We ran HSE06 on Mg4SSe2Te (space group C2/m, monoclinic) and found that its calculated E_g is 1.79 eV. When TaAgZn2 (space group P4mm) (on the lattice of TaCuZn2) is calculated with vdW-DF2, the calculated E_g is 0.00 eV. When AlSe (space group R-3m) is calculated with HSE06+D3(BJ), the calculated E_g is 1.63 eV. We ran HSE06 on KNaCu2Se2 (space group P-3m1) and found that its calculated E_g is 1.22 eV. When molybdenum diphosphide (space group C2/m, monoclinic) (ε_biax = -1.5% in the (001) plane) is calculated with HSE06, the calculated E_g is 0.00 eV. Measurements on unstrained MoP2 (orthorhombic Cmc21) find a band gap of 0 eV (metallic, no gap). When magnesium carbodiimide (space group R-3m, rhombohedral) (uniaxial strain ∥ [0001]: +1%) is calculated with HSE06, the calculated E_g is 5.02 eV. We ran HSE06 on SrMn2Sb2 (space group P-3m1) (+2% biaxial strain in the (0001) plane, other dimensions held) (remark: not the ground state; doubtful: it relaxed to a cell whose proportions differ from the given one's by over 8%) and found that its calculated E_g is 0.24 eV. We ran HSE06 on SrInP (space group P3m1, trigonal) (in the unit cell of SrInAs) and found that its calculated E_g is 0.80 eV. We ran r²SCAN+rVV10 on Sr2CoZnO2Se2 (space group P3m1, trigonal) (remark: not the ground state) and found that its calculated E_g is 1.01 eV. When Cs3NaMoWO8 (space group P3m1, trigonal) (ε_biax = +1% in the (0001) plane) is calculated with RS-DDH, the calculated E_g is 7.95 eV. We ran AM05 on YZr2N3 (space group P-3m1) and found that its calculated E_g is 0.00 eV. We ran GW (G0W0@PBE) on AlP (space group P42/mnm) (+3% biaxial strain in the (100) plane, other dimensions held) and found that its calculated E_g is 2.41 eV. When unstrained AlP (zincblende, F-43m) is measured, the band gap is 2.45 eV (298 K, indirect).